Computed values

C5CrSi3Ti (space group P3m1, trigonal) / HSEsol / elastic stiffness constant C44 58.18 GPa / maximum local spin moment 2.068 Bohr magnetons / Poisson's ratio νH in the Hill approximation 0.295 / polycrystalline longitudinal sound velocity 9.648 km s⁻¹ / transverse acoustic velocity vT in polycrystalline form 5.199 km s⁻¹ / θD from elastic constants 779.5 K
Ni3B (space group R-3c) / SevenNet-l3i5 (machine-learned potential) / G_Hill 55.89 GPa / modulus of elasticity (Hill average) 152.9 GPa / elastic stiffness constant C11 256.1 GPa / elastic stiffness constant C12 156.6 GPa / elastic stiffness constant C13 160.1 GPa / elastic stiffness constant C33 266.6 GPa
CaO3Sr2 (space group P-3m1, trigonal), +1% (0001) biaxial strain / PET-OMat-S (machine-learned potential) / lowest optical-branch frequency at the BZ center (negative for an imaginary mode) 91.92 cm-1 / average κL at 300 K 5.223 W/m·K / κph(300 K) perpendicular to the c axis 5.123 W/m·K / c-axis lattice thermal conductivity at 300 K 5.424 W/m·K / average κL at 300 K (isotopically pure) 5.237 W/m·K
HgK2Te (space group Fm-3m, cubic) / PBEsol / cell volume per atom 33.9 Å³ per atom
SrThBr6 (space group R-3) / PBEsol / G_Hill 5.82 GPa / modulus of elasticity (Hill average) 14.78 GPa / elastic stiffness constant C11 17.19 GPa / elastic stiffness constant C12 5.22 GPa / elastic stiffness constant C13 8.36 GPa
Ge2HfO8Ti (space group Cmmm, orthorhombic) / LDA / calculated minimum direct band gap 1.314 eV
Cs3FI2 (space group P-3m1, trigonal) / SevenNet-0 (machine-learned potential) (remark: doubtful: it relaxed to a cell whose proportions differ from the given one's by over 8%) / E_form -1.95 eV/atom
ScGaAl2N4 (space group P4mm) / r²SCAN / lattice parameter a 3.008 Å / c 8.365 Å / mass per unit volume 4.930 g/cm3 / mean NN distance 2.006 Å / shortest Al–neighbor distance in the first coordination shell 1.939 Å / maximum first-shell bond length around aluminum 2.127 Å
As2BaCaMg2P2Sr2 (space group Cm, monoclinic) / PBEsol / bulk modulus 44 GPa
Pb2S2Se3Zn3 (space group R3m, rhombohedral), using the Hg2Zn3S2Se3 cell parameters / PBEsol (remark: without LO-TO splitting) / top zone-centre optical mode 336 cm-1
PdSb3Zr2 (space group P-4m2, tetragonal), +3% (001) biaxial strain / PET-OMat-S (machine-learned potential) (remark: without LO-TO splitting) / top zone-centre optical mode 180 cm-1
Se3Sr2 (space group I41md, tetragonal), at p = 2 GPa / HSE06 / lowest optical-branch frequency at the BZ center (negative for an imaginary mode) 21.47 cm-1
BCaMg2N3 (space group P63/mmc, hexagonal), -1% (0001) biaxial strain / HSE06 (remark: without LO-TO splitting) / top zone-centre optical mode 1835 cm-1
As2Ge2NbZr (space group P4mm, tetragonal) / r²SCAN / bulk modulus 132 GPa
phosphorus(III) fluoride (space group Ama2, orthorhombic), at p = 1 GPa / rVV10 / calculated electronic band gap 5.55 eV
Al5In3P6Sb2 (space group R3m, rhombohedral) / r²SCAN / lattice parameter a 4.091 Å / c 81.03 Å / mass per unit volume 3.855 g/cm3 / mean NN distance 2.469 Å
Cd5MgSe6 (space group P3m1, trigonal) / PBEsol / cell volume per atom 27.8 Å³ per atom
CaKP (space group P4/nmm, tetragonal) / PBEsol / calculated minimum direct band gap 1.872 eV
Cu2HfPt (space group P4/mmm, tetragonal) / r²SCAN / mass per unit volume 13.82 g/cm3 / mean NN distance 2.714 Å / lattice parameter a 3.838 Å / c 4.083 Å / average distance from the Cu site to its 12 nearest neighbors 2.773 Å
hcp gold / r2SCAN+SOC (remark: doubtful: it includes the strain energy of another functional's geometry) / structural energy difference ΔE relative to the fcc phase 2.87 meV/atom
RuO2 (space group P42/mnm) / HSE12s / cell volume per atom 10.1 Å³ per atom; vs experiment: volume = 10.45 Å³/atom (diffraction)
Al3GaIn2P6 (space group P1, triclinic) / LDA / directional harmonic mean hole mass ⟨1/mh*⟩⁻¹ 0.257 m0
Ge3S2Se4 (space group P3m1, trigonal) / rVV10 / E_form -0.13 eV/atom
α-tellurium(IV) oxide (space group P41212, tetragonal), -1% (110) biaxial strain / PBEsol / strain energy 1.355 meV/atom / average in-plane stress (tensile positive) -1.556 GPa
Ag2TiZn (space group I4/mmm, tetragonal) / r²SCAN / DOS within ~0.2 eV of EF 0.494 states/eV per atom / average Fermi velocity 4.245 10⁵ m/s / free-carrier plasma energy averaged over all directions 3.912 eV / intraband plasma frequency ωp (E ∥ ab) 3.901 eV / free-carrier plasma energy in the c direction 3.936 eV / product of resistivity and electron mean free path, averaged over directions 15.06 10⁻¹⁶ Ω m²
S2Se3TeTi3 (space group P3m1, trigonal) / rVV10 / E_form -1.13 eV/atom
BeSTe2Zn2 (space group P63mc, hexagonal) / r2SCAN+D3(BJ)-ATM / calculated electronic band gap 1.02 eV
MgZrAuAg (space group F-43m) / r²SCAN / lattice parameter a 6.691 Å / mass per unit volume 9.320 g/cm3 / mean NN distance 2.897 Å
Ag4Br2ClH (space group P2/m, monoclinic) / r2SCAN+D4 / E_form -0.37 eV/atom
CuTe2Y (space group P-3m1, trigonal) / PBEsol / elastic stiffness constant C44 30.83 GPa / Poisson's ratio νH in the Hill approximation 0.316 / polycrystalline longitudinal sound velocity 3.792 km s⁻¹ / transverse acoustic velocity vT in polycrystalline form 1.968 km s⁻¹ / θD from elastic constants 225.4 K
rock-salt tantalum(IV) carbide, uniaxial strain ε = +3% along [111] / HSE06 (remark: without LO-TO splitting) / top zone-centre optical mode 559 cm-1
Nb4V2C3 (space group P31m) / SevenNet-l3i5 (machine-learned potential) / cell volume per atom 13.3 Å³ per atom